pyrargyrite Ag3SbS3 | GGA-PBE | ΔEf: -0.14 eV per atom [measured: formation enthalpy -141 kJ/mol (powder, 298 K, EMF with solid electrolyte)]
Zr2Ni9Pt [P-4m2] | r²SCAN | G: 100 GPa | Young's modulus: 259 GPa
PbHfO3 [Cmcm] | r2SCAN+rVV10 | ΔEf: -2.73 eV per atom
defect chalcopyrite CdAl2Te4 | HSEsol | calculated bandgap: 2.54 eV
BaSiF6 [R-3m] | r2SCAN0 | V/N: 12.9 Å³ per atom [measured: volume 13.08 Å³/atom (diffraction)]
Li5Mn6N6 [C2/m] | r²SCAN | net magnetization: 0.00 μB/atom
LaRhGe3 [I4mm] | GGA-PBEsol | direction-averaged CLTE (PBEsol, full QHA, T = 300 K): 10.6 ×10⁻⁶ K⁻¹ | proportion of the expansion from γ > 0 modes offset by γ < 0 modes at 300 K in PBEsol: 0.0 %
Li2Mn3O7 [C2/m] | r2SCAN+U | maximum on-site magnetic moment: 2.68 μB | magnetic polarization J: 0.00 T | min(E_non-FM) − EFM: -20 meV per magnetic atom
Ti7N3 [R-3m] | r²SCAN | net magnetization: 0.00 μB/atom
LiBC [P63/mmc] | r²SCAN | density: 2.16 g cm⁻³ | formation energy with respect to competing phases: 10 meV atom⁻¹ | atomisation energy per atom: 5.57 eV per atom
B20 FeSi | GGA-PBE | net magnetization: 0.00 μB/atom [measured: FeSi (phase not stated): saturation moment per atom 0.1 μB (5 K, disordered alloy, per Fe atom, magnetisation measurements)]
Sn3S13 [P1] | a learned potential, on a structure that the potential relaxed and DFT didn't | volume after relaxation with a machine-learning interatomic potential instead of DFT: 24.36 Å³ per atom | formation energy from a machine-learning potential on its own relaxed structure without DFT relaxation: -0.261 eV per atom | MLP-predicted formation energy with respect to competing phases for a structure relaxed by the MLP only, without DFT: 32 meV atom⁻¹
La2ZnN2I2 [I-4m2] | r2SCANh | V/N: 25.0 Å³ per atom
AuVF7 [Pm] | r2SCAN+U | net magnetization: 0.00 μB/atom
LiBO2 [I-42d] | GGA-PBEsol | density: 2.89 g cm⁻³ [measured: LiBO2 (P21/c): density 2.18 g/cm³]
Li2AgF4 [P21/c] | r²SCAN | net magnetization: 0.00 μB/atom